DFT results

According to PBE, In5AlSb6 in Cm has a V/N of 35 Å3/atom.

At the SevenNet-0 (machine-learned potential) level, LiHS in Ama2 shows a V/N of 16 Å3/atom. As measured, it has a volume of 15.90 Å³/atom (diffraction).

At the PET-OMat-S (machine-learned potential) level, Y6AlC2Pb in P4/mmm, no. 123 (biaxially strained by -1% in the (001) plane) shows a V/N of 23 Å3/atom.

At the PBE level, ZnSnN2 in P-6m2, no. 187 shows a V/N of 13 Å3/atom.

At the PBE level, IrPt3Ge2Si2 in Pm, no. 6 (biaxially strained by +3% in the (001) plane) shows a V/N of 16 Å3/atom.

According to PBE, ordered Ga0.5Al0.5Sb in R3m, no. 160 has a V/N of 30 Å3/atom.

According to PBE, Ba2NbSnO6 in P4/mmm (+1.5% biaxial strain in the (001) plane) has a V/N of 15 Å3/atom.

According to PET-OMat-S (machine-learned potential), AlB2-type CrB2 in P6/mmm has a V/N of 8 Å3/atom. As measured, it has a volume of 7.82 Å³/atom (diffraction).

At the PET-MAD-S 1.6+D3(BJ) (machine-learned potential) level, In4Te2SeS in P3m1, no. 156 shows a V/N of 31 Å3/atom.

At the PBE level, Ti6Ni7Ga16 in Fm-3m, no. 225 shows a V/N of 14 Å3/atom.

According to MACE-MPA-0 (machine-learned potential), Hf2SnO6 in P-3m1, no. 164 has a V/N of 11 Å3/atom.

At the LDA level, Ru5Pt3Ni2 in P2/m, no. 10 shows a V/N of 13 Å3/atom.

At the SevenNet-0 (machine-learned potential) level, BaNi2P2O8 in R-3, no. 148 (biaxially strained by +1% in the (10-10) plane) shows a V/N of 13 Å3/atom. Measurements on unstrained BaNi2P2O8 (R-3) find a volume of 11.98 Å³/atom (173 K, diffraction).

According to optB88-vdW, 3R-WS2 (uniaxial strain ε = +0.8% along [11-20]) has a V/N of 19 Å3/atom. Experimentally, unstrained WS2 (R3m) has a volume of 17.74 Å³/atom (diffraction).

According to PBEsol, CuAu-ordered Ga0.5Al0.5N has a V/N of 11 Å3/atom.

According to PBE, NbTi2Mo3N6 in P3m1 (at 5 GPa) has a V/N of 10 Å3/atom.

At the Stillinger-Weber (force field) level, ordered Cd0.875Zn0.125S in P3m1, no. 156 (biaxially strained by +0.8% in the (11-20) plane) shows a V/N of 24 Å3/atom.

According to LDA, Ge2SbGaTe5 in P3m1, no. 156 has a V/N of 27 Å3/atom.

According to vdW-DF2, α-PbO in P4/nmm, no. 129 has a V/N of 24 Å3/atom. In experiments on it, the volume is 19.83 Å³/atom (295 K, diffraction).

According to PBEsol, fcc Cu has a V/N of 11 Å3/atom. In the lab, it shows a volume of 11.79 Å³/atom (293 K, diffraction).

According to BLYP, cubic CaSnO3 (external pressure of 2.5 GPa) has a V/N of 14 Å3/atom. In the lab, CaSnO3 (Pm-3m) at ambient pressure shows a volume of 10.97 Å³/atom (diffraction).

At the TPSS level, cubic ScN shows a V/N of 11 Å3/atom. In experiments on it, the volume is 10.94 Å³/atom (diffraction).

At the PBEsol level, ordered W0.5Mo0.5N in P63/mmc, no. 194 (biaxially strained by +1.5% in the (0001) plane) shows a V/N of 10 Å3/atom.

According to PBEsol, Ba2Hf7S16 in R-3, no. 148 has a V/N of 22 Å3/atom.

According to SevenNet-0 (machine-learned potential), ordered Cd0.75Zn0.25S in P-43m, no. 215 has a V/N of 25 Å3/atom.

According to PET-OMat-S (machine-learned potential), Mo3Ru5 in Pmm2, no. 25 (biaxially strained by +3% in the (001) plane) has a V/N of 15 Å3/atom.

At the PBE+D3 level, ZnGa2Te4 in C2, no. 5 shows a V/N of 30 Å3/atom.

At the MACE-MPA-0+D3(BJ) (machine-learned potential) level, Ag2ZnSiSe4 in P1, no. 1 shows a V/N of 23 Å3/atom.

According to LDA, Li2Zn in P6/mmm, no. 191 has a V/N of 14 Å3/atom.

According to PET-MAD-S 1.6+D3(BJ) (machine-learned potential), ordered MoS0.25Se1.75 in Pm, no. 6 (biaxially strained by -1.5% in the (001) plane) has a V/N of 20 Å3/atom.

At the PBE level, cuprite Cu2O (biaxially strained by +1.6% in the (110) plane) shows a V/N of 13 Å3/atom. Experiment gives unstrained Cu2O (Pn-3m) a volume of 12.96 Å³/atom (diffraction).

At the CHGNet 0.3.0 (machine-learned potential) level, PbCaFeNbO6 in F-43m (remark: not the ground state) shows a V/N of 13 Å3/atom.